Calculated properties

GW (G0W0@PBE) run on wurtzite BN, (10-10) plane strained biaxially by -1% finished: calculated band-gap energy = 6.8 eV [experimental value: unstrained BN (hexagonal, P63/mmc): band gap = 6.0 eV (direct)]
PW91 run on Li2RhGa [F-43m] finished: enthalpy of formation = -0.5 eV atom⁻¹
GFN1-xTB (tight binding) run on ZB GaAs, +1.6% axial strain along [110] at fixed cross-section finished: strain-induced change in total energy = 1.780 meV/atom, uniaxial normal stress (compression negative) = 1.486 GPa
GGA-PBEsol run on CuPt-ordered In₀.₅Ga₀.₅Sb [R3m, #160] finished: volume = 32 Å^3/atom
HSE run on Sr₂H₂ClBr [P4mm, #99], +6.75% shear deformation between [110] and [001] finished: calculated band-gap energy = 4.9 eV
rSCAN run on MnFe₂ [C2/m, #12] (remark: doubtful: it includes the strain energy of another functional's geometry) finished: enthalpy of formation = 0.3 eV atom⁻¹
r²SCAN run on HfZrTi₂O₈ [C222, #21], uniaxially strained by -1.5% along [010] (remark: doubtful) finished: effective mass of electrons = 0.80 m_e
PBE+D3(BJ) run on Sn₃VS₈ [Pmm2, #25] finished: enthalpy of formation = -0.4 eV atom⁻¹
B3LYP run on YGaO₃ [R32, #155] finished: calculated band-gap energy = 5.0 eV
PET-MAD-S 1.6 (machine-learned potential) run on Bi2Se3, sheet, +2% biaxial strain in its plane finished: lowest zone-centre optic mode frequency (negative when imaginary) = 33.09 1/cm
GGA-PBEsol run on NbCrSi [P3m1] finished: lowest zone-centre optic mode frequency (negative when imaginary) = 68.99 1/cm
DFT-LDA run on Sb₂Se₂Te, 2D form, in-plane strain: +3%, biaxial finished: lowest zone-centre optic mode frequency (negative when imaginary) = 49.06 1/cm
r²SCAN run on LaBrCl₂ [Pm, #6] finished: volume = 28 Å^3/atom
PBE+D3(BJ) run on Hf₃V₂S₁₀ [P-3m1, #164] finished: volume = 20 Å^3/atom
GGA-PBE run on Al₃Fe [Pm-3m, #221] (remark: doubtful) finished: volume = 14 Å^3/atom
r2SCAN+rVV10 run on Sn₂Ge₂SSe₃ [Pm, #6], (001) plane strained biaxially by -1% finished: volume = 25 Å^3/atom
GGA-PBEsol run on hexagonal CdTe, at 2 GPa finished: ΔV/V_0 = -4.256 %
B3LYP run on ordered GaP₀.₆As₀.₄ [I-4m2, #119], in the In₅P₃As₂ lattice finished: calculated smallest direct gap = 0.346 eV [experimental value: GaP0.6As0.4 (alloy, F-43m): smallest direct gap = 2.16 eV (polycrystal, 1e+17 carriers per cm³, 300 K, electroreflectance)]
GGA-PBE run on monoclinic AlNbO₄ [C2/m, #12], (001) plane strained biaxially by -1.5% finished: volume = 12 Å^3/atom
MACE-MPA-0 (machine-learned potential) run on ZnSiN2 [P3m1], at 9 GPa (remark: without LO-TO splitting) finished: ω_max(Γ) = 1008 1/cm
r²SCAN run on GaYBN₃ [P3m1, #156] (remark: doubtful) finished: enthalpy of formation = -0.5 eV atom⁻¹
DFT-LDA run on CdSeMoO6, sheet, +1.5% biaxial strain in its plane finished: IP = 8.7 eV
r²SCAN run on Th₂P₂SeS [P2₁/m, #11], at 2 GPa finished: N(E) within ~0.4 eV of E_F = 0.230 states/eV per atom
SevenNet-0 (machine-learned potential) run on In₂Os₂O₇ [Fd-3m, #227] finished: bulk modulus B_0 = 178 GPa
HSE run on ordered PbS₀.₇₅Se₀.₂₅ [R-3m, #166] finished: calculated band-gap energy = 0.7 eV
PET-OMAD-S+D3(BJ) (machine-learned potential) run on alpha-PbO2 [Pbcn], +2% biaxial strain in the (100) plane (remark: without LO-TO splitting) finished: ω_max(Γ) = 593 1/cm [experimental value: unstrained PbO2 (P42/mnm): highest zone-centre phonon = 653 cm⁻¹ (Raman)]
r²SCAN run on SrAlP [P4/nmm, #129] finished: N(E) within ~0.2 eV of E_F = 0.192 states/eV per atom
RPBE run on PdCuIn [P3m1, #156] finished: N(E) within ~0.2 eV of E_F = 0.368 states/eV per atom, average electron speed at the Fermi level = 8.210 10⁵ m/s
PBE+D3(BJ) run on Bi₂Sb₂S₃Te₃ [Cm, #8], (010) plane strained biaxially by +1% finished: lattice parameter a = 19.68 Å, lattice constant b = 4.113 Å, cell length c = 7.214 Å, mass density = 6.538 g/cc, average nearest-neighbor distance = 2.827 Å, shortest Sb nearest-neighbour distance = 2.702 Å
GGA-PBEsol run on Fe₃Co₅ [Amm2, #38] (remark: doubtful) finished: spin polarization ratio near the Fermi energy = -49.69 %
PET-OMat-S (machine-learned potential) run on Mn₃RhN [Pm-3m, #221] (remark: without LO-TO splitting) finished: ω_max(Γ) = 541 1/cm
GGA-PBEsol run on RuFeBr6, sheet, -1.6% biaxial strain in its plane (remark: doubtful) finished: average nearest-neighbor distance = 2.472 Å, thickness d from the bottommost to the topmost atom = 2.862 Å, shortest Br nearest-neighbour distance = 2.466 Å, maximum first-shell Br–neighbour separation r_max = 2.507 Å